Calculated properties

We ran DFT-HSE06 on antiperovskite InNSc3 [Pm-3m] (under 6 GPa) and found that its calculated band gap is 0.0 eV.
We ran MS-PBEl on ZrNi2Ge [P63/mmc] and found that its calculated band gap is 0.0 eV.
We ran rSCAN on PdCu intermetallic [R-3m] (under 3 GPa) and found that its calculated band gap is 0.0 eV. In the lab, PdCu (Pm-3m) at ambient pressure shows a band gap of 0 eV (metallic, no gap).
When C2N2Se3 [Pnma] is calculated with GW (G₀W₀@r²SCAN), the calculated band gap is 3.9 eV.
We ran DFT-PBEsol on post-aragonite CaCO3 [Pmmn] and found that its calculated band gap is 4.3 eV.
We ran LAK on GeOPb3 [Pm-3m] (keeping the Pb3SiO lattice) and found that its calculated band gap is 0.0 eV.
We ran PBE0@PBE on Al2SeS [P-6m2] and found that its calculated band gap is 2.6 eV.
When molybdenum manganese selenide (MoMnSe4) [C2/m] (keeping the CrMnSe4 lattice) is calculated with r²SCAN+rVV10, the calculated band gap is 0.0 eV.
When CsGdSe2 [P63/mmc] (on the lattice of CsGdS2) is calculated with DSH, the calculated band gap is 2.6 eV.
When magnesium zinc oxide (Mg4Zn3O7) [R-3m] (R-3m-type order, 43% pairs of dissimilar atoms) is calculated with BLYP, the calculated band gap is 2.6 eV.
We ran MS1 on CaRh3Ga2 intermetallic [P6/mmm] and found that its calculated band gap is 0.0 eV.
When ZrRhGa intermetallic [P63/mmc] is calculated with vdW-DF-C09, the calculated band gap is 0.0 eV.